CsHgBr3 (Pm-3m): calculated and measured properties

### Lattice constant a
| source | value | notes |
|---|---|---|
| experiment | 5.77 Å | perovskite |
| experiment | 5.78 Å | E2_1 (perovskite type), listed as cubic, diffraction |
| r²SCAN | 5.61 Å | calculated |
| GGA-PBEsol | 5.546 Å | calculated |

### Volume
| source | value | notes |
|---|---|---|
| experiment | 38.42 Å³/atom | diffraction |
| GGA-PBE | 36.57 Å³/atom | calculated |
| PBE+D3(BJ) | 35.24 Å³/atom | calculated |
| PET-MAD-S 1.6 (machine-learned potential) | 35.01 Å³/atom | calculated |
| GGA-PBEsol | 33.99 Å³/atom | calculated |
| optB88-vdW | 35.29 Å³/atom | calculated |
| WC | 34.05 Å³/atom | calculated |
| PET-OMAD-S (machine-learned potential) | 33.86 Å³/atom | calculated |
| r2SCAN+rVV10 | 34.2 Å³/atom | calculated |
| SCAN | 34.95 Å³/atom | calculated |
| LDA | 32.71 Å³/atom | calculated |
| PET-OMat-S (machine-learned potential) | 36.79 Å³/atom | calculated |
| r²SCAN | 35.3 Å³/atom | calculated |
| LAK | 36.59 Å³/atom | calculated |
| PET-OMat-S+D3(BJ) (machine-learned potential) | 35.18 Å³/atom | calculated |